Simulation summary

Task: estimate the PBE0@PBE result for zinc-blende ZnO.
Answer: calculated band gap 3.17 eV
Experiment gives it a band gap of 3.27 eV (zinc blende).

Q: What does LDA give for trigonal HfSiC$_{2}$ (P3m1, trigonal) (remark: doubtful)?
A: The mean electronic relative permittivity is 12.16 and the long-wavelength refractive index (mean over directions) is 3.488.

Q: What does PBEsol give for tetragonal TaNbN (P4/nmm, tetragonal)?
A: The bulk modulus is 272 GPa.

Task: estimate the PBEsol result for GaAlN2 (R-3m).
Answer: energy of formation -0.76 eV/atom

Task: estimate the r²SCAN result for hexagonal Be (beryllium) (P6$_{3}$/mmc, hexagonal) (+2.4% strain along [0001], no Poisson relaxation) (remark: doubtful).
Answer: resistivity from phonons at 300 K (in the basal plane) 3.128 μΩ cm and electron-phonon coupling constant λ 0.161
In experiments on unstrained Be (P63/mmc), the electron–phonon coupling constant is 0.24 (recommended thermodynamic lambda). In experiments on unstrained Be (α, hcp, P63/mmc), the resistivity is 3.13 μΩ cm (in the basal plane, 298 K).

Task: estimate the PBE result for cubic MoCu$_{2}$Al (F$\bar{4}$3m, cubic).
Answer: density of states within about 0.2 eV of the Fermi level 0.857 states/eV per atom, mean Fermi velocity 2.650 10⁵ m/s, spin polarisation near the Fermi level 14.12 % and largest spin moment on one atom 0.813 μB

Task: estimate the PBE result for YPt2 (Fd-3m) (on the lattice of LaPt2).
Answer: density of states within about 0.2 eV of the Fermi level 0.588 states/eV per atom

Q: What does PBE give for trigonal MgZn$_{2}$S$_{2}$Te (P3m1, trigonal) (at the lattice parameters of CdZn$_{2}$S$_{2}$Te)?
A: The hole mass (harmonic mean over directions) is 0.262 m_e.

Q: What does PBE give for trigonal ZrTi$_{2}$C$_{3}$ (P$\bar{3}$m1, trigonal)?
A: The density of states within about 0.2 eV of the Fermi level is 0.149 states/eV per atom.

Task: estimate the GW (G₀W₀@PBEsol) result for cubic gallium(III) phosphide (under biaxial strain of -1% in the (001) plane).
Answer: calculated band gap 1.94 eV
In experiments on unstrained GaP (zinc-blende, F-43m), the band gap is 2.3 eV (indirect).

Q: What does WC give for γ-MoC (P-6m2)?
A: The volume is 10.2 Å³/atom.

Task: estimate the r²SCAN result for tetragonal NbCu (I4$_{1}$/amd, tetragonal).
Answer: density of states within about 0.2 eV of the Fermi level 0.987 states/eV per atom, mean Fermi velocity 3.095 10⁵ m/s, Drude plasma energy (mean over directions) 4.969 eV, Drude plasma energy (in the basal plane) 4.119 eV, Drude plasma energy (along c) 6.336 eV and resistivity times mean free path, ρλ (mean over directions) 8.267 10⁻¹⁶ Ω m²

Q: What does PET-OMAD-S (machine-learned potential) give for cubic perovskite KTO?
A: The bulk modulus is 193 GPa.
In experiments on KTaO3 (Pm-3m), the bulk modulus is 230 GPa.

Task: estimate the PET-MAD-S 1.6 (machine-learned potential) result for rhombohedral NaTlO$_{2}$ (R$\bar{3}$m, rhombohedral) (under biaxial strain of -3% in the (0001) plane).
Answer: mean lattice thermal conductivity at 300 K 7.470 W/(m K), lattice thermal conductivity across the c axis at 300 K 8.620 W/(m K), lattice thermal conductivity along the c axis at 300 K 5.170 W/(m K) and mean lattice thermal conductivity at 300 K with a single isotope of each element 7.482 W/(m K)

Q: What does PBE give for trigonal ordered Zn$_{0.5}$Hg$_{0.5}$Se (P3m1, trigonal)?
A: The calculated band gap is 0.00 eV.

Q: What does PBEsol give for tetragonal RhPtAgAl$_{3}$ (P4mm, tetragonal) (at the lattice parameters of RhPtNiAl$_{3}$)?
A: The calculated band gap is 0.00 eV.

Task: estimate the r²SCAN result for body-centered cubic sodium (2 GPa).
Answer: volume 31.3 Å³/atom
When Na (Im-3m) at ambient pressure is measured, the volume is 39.49 Å³/atom (293 K, diffraction).

Task: estimate the PET-OMAD-S (machine-learned potential) result for tetragonal ordered PtTe$_{0.75}$S$_{0.25}$ (I$\bar{4}$2m, tetragonal).
Answer: shear modulus (Hill average) 13.34 GPa, Young's modulus (Hill average) 38.18 GPa, highest zone-centre vibration of the computed cell 321.0 cm⁻¹ and Poisson's ratio (Hill average) 0.430

Q: What does PBEsol give for cubic C (carbon) (Fd$\bar{3}$m, cubic) (under biaxial strain of +1.6% in the (001) plane)?
A: The lowest optical phonon at the zone centre (negative if imaginary) is 1265 cm⁻¹, the mean lattice thermal conductivity at 300 K is 2058 W/(m K), the lattice thermal conductivity across the c axis at 300 K is 2057 W/(m K), the lattice thermal conductivity along the c axis at 300 K is 2062 W/(m K) and the mean lattice thermal conductivity at 300 K with a single isotope of each element is 2882 W/(m K).
Measurements on unstrained C (Fd-3m) find a thermal conductivity of 2200 W/(m K) (300 K). Measurements on unstrained C (diamond, Fd-3m) find a thermal conductivity of 2000 W/(m K).

Q: What does PET-MAD-S 1.6 (machine-learned potential) give for rhombohedral VWCP (R3m, rhombohedral)?
A: The lowest optical phonon at the zone centre (negative if imaginary) is 211.5 cm⁻¹.

Task: estimate the PBEsol result for Ta3HfC4 (P4/mmm) (on the lattice of Ta3TiC4).
Answer: mean distance to the nearest neighbour 2.193 Å and mean distance from the Hf site to its 6 nearest neighbours 2.213 Å

Q: What does HSE06@PBE give for Sr4Te3O (Pm-3m)?
A: The calculated band gap is 2.70 eV.

Task: estimate the PBE+D2 result for wurtzite AlN (P63mc) (-2.25% uniaxial strain along [11-20], other dimensions held).
Answer: calculated smallest direct gap 4.407 eV
When unstrained AlN (2H, P63mc) is measured, the band gap is 6.2 eV (300 K).

Q: What does WC give for rock-salt ScN (Fm-3m) (+2.25% biaxial strain in the (001) plane, other dimensions held)?
A: The lowest optical phonon at the zone centre (negative if imaginary) is 224.7 cm⁻¹.